Compound & Symmetry & Theory & Remark & Formation energy [eV per atom] & observed \\
\hline
rock-salt InSe & - & DFT (r2SCAN) & doubtful: it includes the strain energy of another functional's geometry & -0.54 & InSe (phase not stated): formation enthalpy -118 kJ/mol (powder, 298.15 K, uncertainty 13 kJ/mol, auxiliary data not documented, oxygen combustion calorimetry) \\
CoO$_{2}$SeSr & No. 123 & DFT (PBE) & - & -0.98 & - \\
Re2Ag & Cmmm & TPSS & doubtful: it includes the strain energy of another functional's geometry & 0.63 & - \\
BiSe$_{2}$Te$_{2}$V & No. 10 & DFT (r2SCAN) & doubtful: it includes the strain energy of another functional's geometry & -0.34 & - \\
CSi & No. 156 & DFT (LDA) & - & 0.46 & CSi (phase not stated): formation enthalpy -15 kcal/mol (298 K) \\
Ga$_{2}$Ge$_{2}$Te$_{5}$ & No. 164 & PET-OMat-S (machine-learned potential) & doubtful: it includes the strain energy of another functional's geometry & -0.13 & - \\
ordered K$_{0.5}$Li$_{0.5}$BiO$_{3}$ & No. 146 & DFT (PBE) & doubtful: it includes the strain energy of another functional's geometry & -1.00 & - \\
C$_{2}$MnSc & No. 166 & DFT (PBEsol) & - & -0.16 & - \\
Li$_{4}$O$_{6}$SbV & No. 15 & PBE+U & - & -2.33 & - \\
Al$_{4}$N$_{2}$PSb & No. 156 & SevenNet-0 (machine-learned potential) & - & -0.57 & - \\
SnAsBr & P3m1 & DFT (LDA) & - & -0.32 & - \\
6R-CaSi$_{2}$ & No. 166 & DFT (PBEsol) & - & -0.43 & formation enthalpy -151 kJ/mol, or -0.5217 eV/atom \\
calcite-type CMgO$_{3}$ & - & r²SCAN+rVV10 & - & -2.27 & formation enthalpy -1112 kJ/mol (298.15 K, aqueous solubility measurements) \\
LiYAuP2 & Pmmm & PET-OMAD-S (machine-learned potential) & - & -0.85 & - \\
ordered SrZr$_{0.5}$Ti$_{0.5}$O$_{3}$ & No. 25 & SevenNet-0 (machine-learned potential) & - & -3.19 & - \\
ordered Mg$_{0.625}$Zn$_{0.375}$O & No. 160 & MACE-MPA-0+D3(BJ) (machine-learned potential) & - & -2.41 & - \\